Simulation summary

V<sub>6</sub>Pd<sub>2</sub>CuAu (Amm2, No. 38) by r²SCAN+SOC → DOS within ~0.2 eV of E<sub>F</sub> 0.801 states/eV per atom
HfSnO<sub>4</sub> (Cmmm, No. 65), (100) plane strained biaxially by -2.25% by DFT-HSE06 → theoretical lowest direct band-gap energy E<sub>dir</sub> 4.351 eV
ZrAgAl<sub>2</sub> (P4/mmm, No. 123) by DFT-PBEsol → lowest zone-center optical phonon frequency (negative if imaginary) 109.2 cm-1, phonon resistivity ρ<sub>ph</sub> perpendicular to c at T = 300 K 15.40 micro-ohm cm, phonon contribution to the c-axis resistivity at 300 K 9.885 micro-ohm cm, electron-phonon coupling parameter 0.225, electron mean free path at 300 K 12.89 nm
BeHg3Te3S (R3m) by r²SCAN+SOC → hole effective mass m<sub>h</sub>* harmonically averaged over directions 0.162 m_0, energy of mixing ΔE<sub>mix</sub> (reference states: BeHg<sub>3</sub>Te<sub>4</sub> and BeHg<sub>3</sub>S<sub>4</sub>, both in space group P-43m) 22.67 meV atom⁻¹
chalcopyrite zinc tin nitride (I-42d, No. 122), (001) plane strained biaxially by +1% by BLYP → theoretical lowest direct band-gap energy E<sub>dir</sub> 0.167 eV
WTi<sub>5</sub>N<sub>3</sub> (P3m1, No. 156) by r²SCAN+SOC → formation enthalpy -1.17 eV per atom
ordered Nb<sub>0.5</sub>Ta<sub>0.5</sub>SiC<sub>2</sub> (P3m1, No. 156), uniaxial strain ε = -2.4% along [11-20] by BEEF-vdW → DOS within ~0.2 eV of E<sub>F</sub> 0.404 states/eV per atom, E<sub>strained</sub> − E<sub>unstrained</sub> 7.604 meV atom⁻¹, uniaxial stress σ (positive in tension) -8.116 GPa
Ta<sub>5</sub>Mo<sub>3</sub> (Pmm2, No. 25) by PET-OMat-S (machine-learned potential) → lowest zone-center optical phonon frequency (negative if imaginary) 100.4 cm-1
ordered Ga<sub>0.6</sub>Al<sub>0.4</sub>P<sub>0.4</sub>Sb<sub>0.6</sub> (R3m, No. 160) by DFT-HSE06 (remark: doubtful) → theoretical band gap 0.24 eV
InGa<sub>2</sub>N<sub>3</sub> (I-4m2, No. 119) by MACE-MPA-0 (machine-learned potential) → mean atomic volume 13.0 Å³ per atom
Ga<sub>3</sub>PAs<sub>2</sub> (I-4m2, No. 119), (001) plane strained biaxially by +2.4% by DFT-r2SCAN → E<sub>strained</sub> − E<sub>unstrained</sub> 9.658 meV atom⁻¹, average of the two in-plane principal stresses (tension taken as positive) 2.939 GPa
Ca<sub>2</sub>Li<sub>3</sub> (P-3m1, No. 164) by DFT-PBEsol → DOS within ~0.2 eV of E<sub>F</sub> 0.871 states/eV per atom, direction-averaged ω<sub>p</sub> 5.115 eV, Drude ħω_p (ab-plane component) 5.386 eV, c-axis Drude plasma frequency 4.526 eV, orientation-averaged ρλ product 11.41 10⁻¹⁶ Ω m², in-plane ρλ product 10.58 10⁻¹⁶ Ω m²
Hf<sub>3</sub>Se<sub>5</sub>Te (R3, No. 146) by rVV10 → modulus of rigidity (Hill average) 21.78 GPa, Young's modulus (Voigt–Reuss–Hill average) 53.66 GPa, elastic constant C<sub>11</sub> 104.0 GPa, elastic constant C<sub>12</sub> 22.00 GPa, elastic constant C<sub>13</sub> 10.76 GPa, elastic constant C<sub>33</sub> 39.99 GPa
NbAl (P2<sub>1</sub>/m, No. 11) by DFT-r2SCAN → theoretical band gap 0.00 eV
LiRuBr<sub>6</sub> (R-3, No. 148) by MS2 (remark: not the ground state; doubtful: it includes the strain energy of another functional's geometry) → formation enthalpy -0.59 eV per atom
Co<sub>4</sub>CuAgAl<sub>4</sub> (Pm, No. 6) by optB86b-vdW (remark: doubtful: it includes the strain energy of another functional's geometry) → formation enthalpy -0.09 eV per atom
CoPt<sub>2</sub>NiSi<sub>2</sub> (R3m, No. 160) by SCAN+rVV10 → DOS within ~0.2 eV of E<sub>F</sub> 0.337 states/eV per atom
LiCuInAlSe<sub>4</sub> (I-4, No. 82) by DFT-PBEsol → v<sub>t</sub> (polycrystal) 2.044 km/s, Debye characteristic temperature from elastic data 238.9 K
Mg2YSi2 (P4/mmm), -1.6% biaxial strain in the (001) plane by DFT-HSE06 → theoretical band gap 0.00 eV
Lu<sub>2</sub>BiSbO<sub>6</sub> (R3, No. 146) by DFT-r2SCAN → lattice parameter along the a axis 6.096 Å, c-axis length 15.58 Å, calculated density 7.718 g/cc, mean nearest-neighbour distance 2.074 Å
CuIn<sub>4</sub>AlS<sub>8</sub> (P-42m, No. 111) by HISS+SOC → theoretical lowest direct band-gap energy E<sub>dir</sub> 2.393 eV
ScHf<sub>2</sub>N<sub>3</sub> (P-3m1, No. 164) by DFT-r2SCAN → formation enthalpy -2.04 eV per atom
Mo<sub>3</sub>Ir (Pm-3n, No. 223), 7.5 GPa by DFT-r2SCAN → mean atomic volume 15.0 Å³ per atom
Cu<sub>3</sub>Sn (I4/mmm, No. 139) by DFT-r2SCAN → lowest zone-center optical phonon frequency (negative if imaginary) 101.2 cm-1
Ta<sub>2</sub>O<sub>5</sub> (tantalum pentoxide) (Pmmn, No. 59), uniaxial strain ε = +1.5% along [010] by GAM → E<sub>strained</sub> − E<sub>unstrained</sub> 1.808 meV atom⁻¹, uniaxial stress σ (positive in tension) 2.826 GPa
cubic perovskite potassium tantalate by DFT-PBEsol → mean atomic volume 12.7 Å³ per atom [expt.: volume 12.69 Å³/atom (298 K, diffraction)]
PdCu<sub>2</sub>Sn<sub>2</sub> (P-6m2, No. 187) by DFT-HSE06 → DOS within ~0.2 eV of E<sub>F</sub> 0.213 states/eV per atom
Zn<sub>2</sub>CoSn (P6<sub>3</sub>/mmc, No. 194) by DFT-HSE06 → DOS within ~0.2 eV of E<sub>F</sub> 0.239 states/eV per atom
ordered AlTe<sub>0.5</sub>Se<sub>0.5</sub> (C2, No. 5) by AM05 (remark: doubtful: it includes the strain energy of another functional's geometry) → formation enthalpy -0.26 eV per atom
La<sub>2</sub>InSi<sub>2</sub> (Immm, No. 71) by DFT-PBEsol → polycrystalline longitudinal sound velocity 4.598 km/s, v<sub>t</sub> (polycrystal) 2.663 km/s, Debye characteristic temperature from elastic data 304.0 K
CaLa<sub>3</sub>Cd<sub>4</sub>Si<sub>4</sub> (C2/m, No. 12) by MACE-MPA-0 (machine-learned potential) → Debye characteristic temperature from elastic data 281.4 K
NaRbK<sub>2</sub>OI<sub>2</sub> (I4mm, No. 107) by SevenNet-l3i5 (machine-learned potential) → mean atomic volume 35.5 Å³ per atom